Computed values

## CaGeSe2 [P4/mmm], no spin
r2SCAN+rVV10 results
calculated Eg^dir: 0.53 eV

## sodium copper selenide (NaCuSe) [P4/nmm]
r2SCANh results
calculated Eg^dir: 1.22 eV
volumetric mass density: 4.90 g/cc
energy relative to the most stable decomposition products: 12 meV per atom

## BeGeN2 [Pna2_1]
HSE06 results
calculated Eg^dir: 5.06 eV
observed: BeGeN2 (Pmc21): band gap = 4.9 eV (powder, diffuse reflectance)

## La2ReO5 [I4/m]
HSE06 results
calculated Eg^dir: 2.14 eV
calculated band-gap energy (incl. SOC): 1.98 eV

## Li2S4SiSn [I-42m]
HSE06+D3 results
calculated Eg^dir: 2.51 eV
calculated band-gap energy (incl. SOC): 2.20 eV
volumetric mass density: 3.21 g/cc
energy relative to the most stable decomposition products: 12 meV per atom

## Cd2Si2BiP3 [C2]
HSE06 results
calculated Eg^dir: 1.18 eV

## monoclinic MgO4W
HSE06 results
calculated Eg^dir: 4.93 eV
calculated band-gap energy (incl. SOC): 4.85 eV
observed: band gap = 4.95 eV (77 K, excitation threshold of thermally stimulated luminescence), band gap = 4.06 eV (wolframite, direct, optical absorption)

## As4Se3 [Pnma]
HSE06 results
calculated Eg^dir: 2.03 eV

## YInO3 [Pnma]
HSE06 results
calculated Eg^dir: 4.28 eV
calculated band-gap energy (incl. SOC): 4.28 eV
observed: YInO3 (P63cm): band gap = 3.8 eV (powder, diffuse reflectance edge)

## ZrOTe [P4/nmm]
HSE06 results
calculated Eg^dir: 1.60 eV
calculated band-gap energy (incl. SOC): 1.10 eV
volumetric mass density: 6.19 g/cc
energy relative to the most stable decomposition products: 34 meV per atom

## cesium titanium oxide (Cs2TiO3) [Cmcm]
HSE06 results
calculated Eg^dir: 5.12 eV
calculated band-gap energy (incl. SOC): 5.01 eV
volumetric mass density: 5.03 g/cc
energy relative to the most stable decomposition products: 40 meV per atom

## Cu2GeS2Te [Imm2]
HSE06 results
calculated Eg^dir: 1.27 eV
calculated band-gap energy (incl. SOC): 1.07 eV
volumetric mass density: 5.10 g/cc
energy relative to the most stable decomposition products: 7 meV per atom

## Bi3SbTe6 [R3m]
HSE06 results
calculated Eg^dir: 0.74 eV
calculated band-gap energy (incl. SOC): 0.06 eV

## tetradymite-type Sb2SeTe2
HSE06 results
calculated Eg^dir: 0.35 eV
observed: band gap = 0.34 eV (296 K, optical transmission)

## lithium rhenium bromide (Li2ReBr6) [P-31m]
HSE06 results
calculated Eg^dir: 2.71 eV

## In2S4Te [I4/m]
HSE06 results
calculated Eg^dir: 2.71 eV
calculated band-gap energy (incl. SOC): 2.42 eV

## lanthanum iridium oxide (La2IrO6) [P2_1/c]
HSE06 results
calculated Eg^dir: 2.02 eV
calculated band-gap energy (incl. SOC): 1.88 eV

## AsPSiZn [I2_12_12_1]
HSE06 results
calculated Eg^dir: 1.85 eV

## calcium niobium oxide (CaNb2O4) [Pbcm]
HSE06 results
calculated Eg^dir: 2.38 eV
calculated band-gap energy (incl. SOC): 2.10 eV

## lead tin telluride (PbSnTe2) [R-3m]
HSE06 results
calculated Eg^dir: 0.72 eV
calculated band-gap energy (incl. SOC): 0.14 eV

## strontium zirconium oxide (Sr4Zr4O11) [Pm]
r2SCAN+rVV10 results
calculated Eg^dir: 0.30 eV

## Rb2Ga2B2P4O16(OH)2 [P-1]
HSE06 results
calculated Eg^dir: 6.99 eV

## perovskite CdCsF3
HSE06 results
calculated Eg^dir: 6.71 eV
calculated band-gap energy (incl. SOC): 5.41 eV

## lithium zinc chloride (LiZnCl3) [Cmc2_1]
HSE06 results
calculated Eg^dir: 5.88 eV